First-principles data

orthorhombic InRu₃Sc₂ [Cmmm, no. 65] by DFT-PBEsol → volume 16.0 Å³/atom
ScO2 [C2/m] by hybrid DFT (HSE06) → shortest distance from O to its first shell of neighbours 1.424 Å, longest distance from O to its first shell of neighbours 2.124 Å
cubic Ni₂As [Fm3̄m, no. 225] by DFT (r2SCAN) (remark: without LO-TO splitting) → highest zone-center phonon frequency 263 cm-1
orthorhombic Pt₄VMnHf₂ [Cmmm, no. 65] by hybrid DFT (HSE06) → lowest optical phonon at the zone centre (negative if imaginary) -110.0 cm⁻¹
triclinic PbB₂ZrS₃O₃ [P1, no. 1] by PBE0-1/3 → computed band gap 4.64 eV
Ta4Ru3Al [P4/mmm] by DFT (LDA) → volume 15.5 Å³/atom
γ′-Co₃Ti, (110) plane strained biaxially by -2.4% by DFT (r2SCAN) (remark: doubtful) → volume 11.2 Å³/atom; vs experiment: unstrained Co3Ti (Pm-3m): volume 11.38 Å³/atom (diffraction)
rhombohedral YAlO₃ [R3̄, no. 148] by DFT-PBEsol → bulk modulus 179 GPa; vs experiment: YAlO3 (GdFeO3-type perovskite, Pnma): bulk modulus 192 GPa (isothermal, from high-pressure compression)